Cd3SeTe2 (C2, #5), (001) plane strained biaxially by +3% / PBEsol / volume: 29.2 Å³/atom
barium antimonate (BaSb2O6) (P-31m, #162), (11-20) plane strained biaxially by -3.6% / PBEsol / strain normal to the (11-20) plane: 2.944 %
ZnSiPBi (R3m, #160), at 1.5 gigapascals / AM05 (remark: doubtful: the k-mesh, or the interpolation on it, may be too coarse) / density of states at the Fermi level: 0.618 states/eV per atom / mean Fermi velocity: 5.857 10⁵ m/s
Cr5Ag2Ge4O14 (P1, #1) / PBE+U / formation energy: -1.83 eV/atom
Al3PAsSb (P3m1, #156), +1% axial strain in the [11-20] direction / PET-OMAD-S+D3(BJ) (machine-learned potential) / lowest optical phonon at the zone centre (negative if imaginary): 49.49 cm⁻¹
WNbSi4 (Amm2, #38), (010) plane strained biaxially by -1.2% / PBEsol (remark: doubtful) / energy relative to the unstrained cell: 4.183 meV/atom
tetragonal BTO / MS2 / volume: 12.8 Å³/atom [experimental value: volume = 12.86 Å³/atom (diffraction)]
ordered MgPbSe0.5Te1.5 (Fmm2, #42) / r2SCAN / calculated band gap: 1.02 eV
AlTa3C2 MAX phase, +2% axial strain in the [0001] direction / r2SCAN / lattice constant a: 3.077 Å / lattice constant c: 19.58 Å / density: 12.28 g/cm³ / mean distance to the nearest neighbour: 2.314 Å / shortest distance from Al to its first shell of neighbours: 2.892 Å / longest distance from Al to its first shell of neighbours: 3.077 Å [experimental value: unstrained AlTa3C2 (MAX phase, P63/mmc): a = 3.09, c = 19.15 Å; unstrained AlTa3C2 (P63/mmc): density = 12.2 g/cm³ (theoretical density from lattice parameters)]
BiSbSe2Te, nanosheet, +4% uniaxial strain along the shortest lattice vector, other dimensions fixed / PET-MAD-S 1.6+D3(BJ) (machine-learned potential) / energy relative to the unstrained cell: 8.434 meV/atom / uniaxial stress, positive in tension: 2.163 N/m
ordered HfS0.5Se1.5 (P-3m1, #164), 12% unlike-species pairs, P-3m1 ordering / PBE+D3(BJ) / energy relative to the P3m1 order: -0.182 meV/atom
SnSi5C6 (P3m1, #156), -4.5% axial strain in the [0001] direction / GFN1-xTB (tight binding) / volume: 11.2 Å³/atom
CrNbS4 (P-6m2), at 2 GPa / rVV10 (remark: doubtful) / volume: 17.7 Å³/atom
Ga2InN3 (I-4m2, #119), +2% axial strain in the [001] direction / PET-OMat-S (machine-learned potential) / volume: 13.2 Å³/atom
ordered ZnS0.5Se0.5 (P3m1, #156), (0001) plane strained biaxially by -0.75% / RPBE / volume: 22.4 Å³/atom
wurtzite indium(III) phosphide / r2SCAN+D3(BJ) / calculated band gap: 1.18 eV [experimental value: InP (P63mc): band gap = 1.42 eV (nanostructure, 300 K, photoluminescence)]
ScInAg2O4 (P-3m1, #164) / HSE06 / calculated band gap: 1.73 eV
Ba3Sr3Ge2S2 (P-4m2) / PBE / density: 3.782 g/cm³ / mean distance to the nearest neighbour: 3.074 Å / lattice constant a: 5.745 Å / lattice constant c: 11.76 Å / mean distance from the Ge site to its 12 nearest neighbours: 4.104 Å
PdTiSi4 (Amm2, #38) / PBEsol / formation energy: -0.28 eV/atom
ordered PbCdS1.75Se0.25 (Cm, #8) / HSE06@PBE / calculated smallest direct gap: 2.246 eV
half-Heusler MnPtSb / PBE / magnetic moment: 1.34 μB/atom [experimental value: saturation moment per atom = 1.32 μB (ground state)]
PdPtSe2S2 (P21, #4), -1.5% axial strain in the [100] direction / rev-vdW-DF2 / lattice constant a: 5.544 Å / lattice constant b: 7.899 Å / lattice constant c: 5.743 Å / density: 6.913 g/cm³ / mean distance to the nearest neighbour: 2.306 Å / shortest distance from Pd to its first shell of neighbours: 2.345 Å
Gd6Pd7Au (R-3) / PBE+U / largest spin moment on one atom: 6.940 μB
ordered Sn0.5Ge0.25Si0.25 (P-4m2, #115) / r2SCAN+rVV10 / bulk modulus: 62 GPa